At the HSE06 hybrid DFT level, PbSe2 (I4/mcm, tetragonal) shows a theoretical minimum vertical band gap of 0.760 eV. At the PBEsol+D3 level, a free-standing 2D crystal of Bi2Se2Te (R3m, rhombohedral) (1-layer) shows a theoretical minimum vertical band gap of 1.176 eV. As measured, bulk Bi2Se2Te (alloy, R-3m) has a band gap of 0.25 eV (ARPES at 10-80 K). At the r2SCAN meta-GGA level, the (010) face of W2RuSe4 (P-1, triclinic) (13.2 Å thick) shows a theoretical minimum vertical band gap of 0.726 eV. According to OFR2, Na2CdSiSe4 (I-4, tetragonal) has a theoretical minimum vertical band gap of 2.275 eV. According to DFT-LDA, the (100) face of ordered ZnS0.2Se0.4Te0.4 (I-4m2, tetragonal) (8.2 Å thick) has a theoretical minimum vertical band gap of 1.599 eV. According to DFT (PBEsol), the (010) surface of GaAl4P4As (Cm) (5.8 Å film) has a theoretical minimum vertical band gap of 0.577 eV. According to DFT (PBEsol), a (010) slab of CaInBr3 (≈14 Å thick, In → Li substitution at the outermost In sites) has a theoretical minimum vertical band gap of 3.262 eV. According to EV93, ordered In0.8Al0.2As0.4Sb0.6 (Imm2, orthorhombic) has a theoretical minimum vertical band gap of 0.235 eV. According to TASK, the (001) face of KAl2NbO6 (C2/c, monoclinic) (11.3 Å thick) has a theoretical minimum vertical band gap of 3.545 eV. According to HSEsol, the (100) surface of BaZnOS (Pca21) (15.6 Å film) (remark: doubtful: differences from other cells or methods may come from unequal k-meshes, smearings or other settings) has a theoretical minimum vertical band gap of 3.051 eV. At the r2SCAN meta-GGA level, ordered Cd0.25Zn0.75S (Cm, monoclinic) shows a theoretical minimum vertical band gap of 2.287 eV. As measured, Cd0.25Zn0.75S (alloy, P63mc) has a band gap of 3.2 eV (film, optical absorption). According to HSE06 hybrid DFT, Sr3Bi2 (P-3m1, trigonal) has a theoretical minimum vertical band gap of 0.636 eV.